Crystal, Space group, Functional, Volume per atom [A^3/atom], experiment
Ba2Au4Zn3Sn, P-4m2, r2SCAN, 23.5, -
La3Pd2PtIn3, P-62m, r2SCAN, 24.2, -
ScZr2N2, Immm, r2SCAN, 14.5, -
Mg3CoAl3Ge2, P-62m, r2SCAN, 16.7, -
Sr6CaMg2, C2/m, r2SCAN, 46.4, -
NaAmS2, R-3m, r2SCAN, 23.7, -
CsK2AlF6, P21/c, r2SCAN, 17.3, -
SrPd2In5, Immm, r2SCAN, 23.6, -
ScTiCu4ZnGa, P4/mmm, r2SCAN, 13.8, -
SnP2O7, P21/c, r2SCAN, 13.7, SnP2O7 (Pa-3): volume = 14.04 Å³/atom (diffraction)
K8OBr3Cl3, R-3m, r2SCAN+rVV10, 33.8, -
Sc4FeZn3, P4/mmm, r2SCAN, 18.1, -
CuC3NH4I, P-1, r2SCAN+rVV10, 12.3, "volume = 13.11 Å³/atom (293 K, diffraction)"
La2NiAuN, P4/mmm, r2SCAN, 20.4, -
K4Os2OCl10, I4/mmm, r2SCAN+rVV10, 24.8, -
Zr3Ni2PdZn3, P-62m, r2SCAN, 16.0, -
Sc2ZrAlN, P4/mmm, r2SCAN, 17.2, -
Pt6AuGa, P4/mmm, r2SCAN, 15.4, -
Zr4IrCu, Cmmm, r2SCAN, 19.3, -
GeTaF7, P21/m, r2SCAN+rVV10, 12.9, -
TlFeW2O8, P-3m1, r2SCAN+U, 17.4, -
C17H10F6N2NiOS2, P-1, r2SCAN+rVV10, 11.0, -
Y2Ag3Cd3, R3m, r2SCAN, 21.3, -
SrPd3Rh4O12, Im-3, r2SCAN, 10.8, -
Fe2Co3Pt, P-1, r2SCAN, 12.1, -
C12H14N6Ni, P-1, r2SCAN+rVV10, 9.7, "volume = 10.25 Å³/atom (293 K, diffraction)"
CaMg11Al, C2/m, r2SCAN, 23.5, -
BaAg2GeSe3S, Cm, r2SCAN+rVV10, 25.5, -
Nb2CrFe, P4/mmm, r2SCAN, 14.7, -
RbCdIrCl6, P312, r2SCAN+rVV10, 29.0, -
Na2Cu2ZrSe4, C2/m, r2SCAN, 20.9, -
GdB12H12, Cc, r2SCAN, 9.2, -